Computed values

- RbHS (rubidium hydrosulfide) [R3m, #160], (11-20) surface plane, 10.3 Å thick: r2SCAN+D3(BJ) calculated smallest direct gap 3.595 eV
- wurtzite cadmium telluride [P6_3mc, #186], vanadium-for-cadmium substitution, 1/18 substitution: HSE06 hybrid DFT (remark: doubtful) calculated maximum gap around the Fermi energy 1.044 eV, calculated HOMO-LUMO gap 1.044 eV [expt.: CdTe (wurtzite, P63mc): band gap 1.53 eV (nanostructure, micro-photoluminescence)]
- cubic perovskite SrFeO3 [Pm-3m], Rh substituting for Fe, 25% Rh: DFT (PBEsol) a-axis lattice constant 3.816 angstrom, ⟨d⟩ from the doped site to its 6 NNs 1.968 angstrom, volume change per atom 2.312 %
- chalcopyrite copper gallium diselenide, titanium-for-gallium substitution, 1/8 substitution: HSE06 hybrid DFT calculated maximum gap around the Fermi energy 1.500 eV, calculated HOMO-LUMO gap 1.500 eV, total spin magnetic moment of the cell 1 μ_B, maximum local spin moment 0.881 μ_B [expt.: undoped CuGaSe2 (chalcopyrite, I-42d): band gap 1.63 eV (298 K, one of two listed values)]
- Pt8Ge [I4/mmm, #139], (001) surface plane, 4.0 Å thick: r2SCAN meta-GGA E_vac − EF 5.63 eV
- YNi3AuB [P-31m]: r2SCAN meta-GGA density of electronic states g(E) within roughly 0.4 eV on either side of the Fermi level 0.436 states/eV per atom
- Hf3C2N [P-3m1, #164]: DFT (PBEsol) density of electronic states g(E) within roughly 0.2 eV on either side of the Fermi level 0.160 states/eV per atom, isotropic shear modulus μ (Hill approximation) 200.8 GPa, VRH Young's modulus 478.6 GPa, c11 524.3 GPa, c12 123.6 GPa, c13 131.8 GPa
- TaMoO4 [Cmmm, #65], (100) surface plane, 10.4 Å thick: PBEsol+DMFT calculated E_gap 0.00 eV
- 2H-WTe2 [P63/mmc], Y substituting for W, 1 in 8: HLE17 maximum local spin moment 0.333 μ_B
- BaSb2P [C2/m, #12], neutral barium vacancy defect, 32-atom cell, μi = μi(pure element): PET-OMAD-S+D3(BJ) (machine-learned potential) E_form 3.82 eV
- AuCu4Mg4 [I4/mmm, #139]: r2SCAN meta-GGA density of electronic states g(E) within roughly 0.4 eV on either side of the Fermi level 0.294 states/eV per atom
- LaHfRh2 [P4/mmm, #123], (110) surface plane, 6.9 Å thick: HSEsol calculated E_gap 0.00 eV
- HfZrIrCo [F-43m, #216]: r2SCAN meta-GGA (remark: not the ground state) a-axis lattice constant 6.491 angstrom, calculated density 12.65 g/cm^3, ⟨dNN⟩ 2.811 angstrom, average distance from Co to its 8 nearest neighbors 2.811 angstrom
- ferroelectric LiNbO3 [R3c], Pt substituting for Li, 1 in 14: optB86b-vdW (remark: doubtful: it includes the strain energy of another functional's geometry) substitution energy E_sub 6.88 eV
- EuHfS3 [Pnma, #62], (001) surface plane, 12.9 Å thick: HSE06 hybrid DFT (remark: doubtful: it includes the strain energy of another functional's geometry) surface energy γ 0.63 J/m²
- Ag5Al2 [R-3m, #166], (0001) surface plane, 15.8 Å thick: r2SCAN meta-GGA density of electronic states g(E) within roughly 0.2 eV on either side of the Fermi level 0.267 states/eV per atom
- Pt4Ni [I4/m, #87], (110) surface plane, 8.6 Å thick: r2SCAN meta-GGA surface energy γ 2.27 J/m²
- Ge6TeSe5 [Cm, #8]: r2SCAN meta-GGA minimum nearest-neighbour distance 2.601 angstrom
- double perovskite Ba2TmNbO6: HISS spin polarization ratio near the Fermi energy -100 %, maximum local spin moment 1.948 μ_B
- Nb2CuCS2 [P3m1, #156], neutral interstitial sulfur, simulation box of 24 atoms: DFT (PBEsol) density of electronic states g(E) within roughly 0.4 eV on either side of the Fermi level 0.269 states/eV per atom
- ZrS3 (zirconium trisulfide) [P2_1/m, #11], indium-for-zirconium substitution, 1/8 substitution: PET-OMat-S+D3(BJ) (machine-learned potential) substitution energy E_sub 5.09 eV
- YCu2Al3 [P6/mmm, #191], mercury-for-aluminum substitution, 1/18 substitution: r2SCAN meta-GGA substitution energy E_sub 0.55 eV
- Hf2CSe [R3m, #160], (11-20) surface plane, 5.1 Å thick: HSE06 hybrid DFT IP 3.68 eV
- HfZr3Au2 [P4mm, #99]: r2SCAN+rVV10+SOC (remark: doubtful: it includes the strain energy of another functional's geometry) formation energy per atom -0.48 eV atom⁻¹